First-principles data

crystal & symmetry & functional & bulk modulus [GPa] & experiment \\
\hline
MgSb2 & I4122 & r2SCAN & 33 & - \\
Na$_2$PtS$_3$ & C2/m, monoclinic & r2SCAN+rVV10 & 58 & - \\
AgTe$_2$ & Pa$\bar{3}$, cubic & r2SCAN & 46 & - \\
TlYP$_2$Se$_6$ & P2$_1$, monoclinic & r2SCAN+rVV10 & 29 & - \\
Rb$_3$TlO$_3$ & P2$_1$/c, monoclinic & r2SCAN+rVV10 & 36 & - \\
LaCoAl$_4$ & Pmma, orthorhombic & r2SCAN & 90 & - \\
BiSbTe$_3$ & P2$_1$/m, monoclinic & r2SCAN+rVV10 & 29 & - \\
Zr$_4$Fe$_4$Si$_7$ & I4/mmm, tetragonal & r2SCAN & 158 & - \\
ordered Mg$_{0.25}$Cd$_{0.75}$S & I$\bar{4}$2m, tetragonal & r2SCAN+rVV10 & 62 & - \\
LiHg$_3$ & P6$_3$/mmc, hexagonal & r2SCAN & 32 & - \\
Y$_3$AlO$_6$ & Pnnm, orthorhombic & r2SCAN & 185 & - \\
Li$_2$BaMg$_2$Si$_2$ & R$\bar{3}$m, rhombohedral & r2SCAN+rVV10 & 43 & - \\
spiroffite-type Co$_2$Te$_3$O$_8$ & - & r2SCAN+U & 53 & bulk modulus = 40 GPa (powder, synchrotron X-ray diffraction in neon) \\
YPS & Pnma, orthorhombic & r2SCAN+rVV10 & 89 & - \\
Na$_2$ZnGeO$_4$ & Pc, monoclinic & r2SCAN & 78 & - \\
Ho3ScO6 & R-3 & r2SCAN+rVV10 & 168 & - \\
La$_4$OsSi & C2/c, monoclinic & r2SCAN & 37 & - \\
Mn2CrI4Br2 & C2/m & r2SCAN & 13 & - \\
NdRh3B2 & No. 191 & r2SCAN & 216 & - \\
AgPS & Pnma, orthorhombic & r2SCAN+U & 61 & - \\
CuZr$_4$S$_8$ & F$\bar{4}$3m, cubic & r2SCAN & 66 & - \\
Li$_2$BeI$_4$ & I$\bar{4}$2m, tetragonal & r2SCAN+rVV10 & 14 & - \\
Sc$_2$TiO$_5$ & Cmcm, orthorhombic & r2SCAN+U & 176 & - \\
Zr$_3$O & Cmmm, orthorhombic & r2SCAN & 134 & - \\